Calculated properties

SevenNet-l3i5 (machine-learned potential) predicts that Cu2CdSnO4 in P-3m1 has a G_VRH of 22.01 GPa, a Hill-averaged Young's modulus of 61.24 GPa, a C11 of 120.6 GPa, a C12 of 62.73 GPa, a C13 of 72.67 GPa and a C33 of 226.7 GPa. PET-OMat-S (machine-learned potential) gives lanthanum yttrium oxide in P-3m1 (-1.5% (0001) biaxial strain) a strain energy of 5.409 meV atom⁻¹ and an average in-plane normal stress (+ tensile, − compressive) of -3.835 GPa. DFT-PBEsol predicts that 2H-zinc sulphide has a C33 of 150.4 GPa, a C44 of 28.49 GPa, a ν_H of 0.311, a longitudinal sound velocity v_l (polycrystalline) of 5.435 km s⁻¹, a S-wave velocity of the polycrystalline material of 2.845 km s⁻¹ and a Debye temperature from elastic constants of 353.5 K. As measured, it has a C33 of 140 GPa (single crystal, ultrasonic), a C44 of 28.6 GPa and a Poisson's ratio of 0.31 (single crystal). As measured, ZnS (F-43m) has a longitudinal speed of sound of 5.4 km/s (from the elastic moduli and density) and a transverse speed of sound of 2.776 km/s (295 K, Voigt-Reuss-Hill average of measured elastic constants). As measured, ZnS (sphalerite, F-43m) has a Debye temperature of 341 K (0 K). r2SCAN+D3(BJ) predicts that ZnSiN2 in R3m has a hole effective mass m_h* harmonically averaged over directions of 0.677 m_0.